At the DD-RSH-CAM+SOC level, Ba3As3P3N8O6 (P1) shows a calculated band gap of 6.6 eV.

At the WC level, LaTeF (R-3m) shows a calculated band gap of 1.0 eV.

According to HSE, BaSrSe2O6 (R-3) (+1.5% uniaxial strain along [1-100]) has a calculated band gap of 5.6 eV.

At the HSE level, K2NaLiTe2 (P-4m2) shows a calculated band gap of 3.1 eV.

At the B1WC level, Zn2PN3 (Cmc2_1) shows a calculated band gap of 4.0 eV. In experiments on it, the band gap is 3.7 eV (powder, diffuse reflectance).

At the HSE level, hexagonal boron nitride (-2.4% biaxial strain in the (0001) plane) shows a calculated band gap of 5.6 eV. As measured, unstrained BN (hexagonal, P63/mmc) has a band gap of 6.4 eV (approximate).

At the HSE level, HfSi (hafnium monosilicide) (Cmcm) (on the lattice of TiSi) shows a calculated band gap of 0.0 eV.

According to rev-vdW-DF2, titanium dioxide-II has a calculated band gap of 2.6 eV. Experimentally, TiO2 (Pbcn) has a band gap of 3.18 eV (powder, nanostructure, valence-loss EELS and UV-VIS diffuse reflectance).

According to GGA-PBEsol, WZ indium phosphide (-2.4% biaxial strain in the (11-20) plane) has a calculated band gap of 0.7 eV. As measured, InP (P63mc) has a band gap of 1.42 eV (nanostructure, 300 K, photoluminescence).

At the HSE level, SrCa3Ge4 (Cm) (-1% uniaxial strain along [100]) shows a calculated band gap of 0.0 eV.

At the HSEsol level, MnGa (P2_13) (at 15 GPa) shows a calculated band gap of 0.0 eV.

According to HSE, AgTaWMo (Cmm2) has a calculated band gap of 0.0 eV.

At the HISS level, LaPt2CuSi2 (P-3m1) (on the lattice of LaPt2PdSi2) shows a calculated band gap of 0.0 eV.

At the HSE level, GeSSe (P-3m1) shows a calculated band gap of 0.7 eV.

At the LAK level, Fe3PtNi2 (P3m1) shows a calculated band gap of 0.0 eV.

At the MS-B86bl level, Ti2MoC2Si (P-6m2) shows a calculated band gap of 0.0 eV.